Simulation summary

crystal & symmetry & system & functional & remark & highest optical phonon frequency at Γ [1/cm] & experimental value \\
\hline
AgNiCu$_2$Al$_4$ & Pmmm & - & PET-OMat-S (machine-learned potential) & without LO-TO splitting & 347 & - \\
hexagonal close-packed palladium & - & +4.5% shear strain between [1-100] and [0001] & CHGNet 0.3.0 (machine-learned potential) & without LO-TO splitting & 173 & - \\
ZnTlAlO$_4$ & R3m & - & SevenNet-l3i5+D3(BJ) (machine-learned potential) & without LO-TO splitting & 632 & - \\
Co2AgPd & P2/m & - & EAM (force field) & without LO-TO splitting & 258 & - \\
InC & Fm-3m & - & r2SCAN & without LO-TO splitting & 350 & - \\
Ba$_2$SrZr$_3$O$_9$ & P-3m1 & - & rigid-ion Morse (force field) & without LO-TO splitting & 929 & - \\
zinc germanium nitride & R3m & - & PBE & without LO-TO splitting & 724 & ZnGeN2 (Pna21): highest zone-centre phonon 785.9 cm⁻¹ (single crystal, polarized micro-Raman) \\
CoPtNi$_2$ & P2/m & - & SevenNet-0 (machine-learned potential) & without LO-TO splitting & 262 & - \\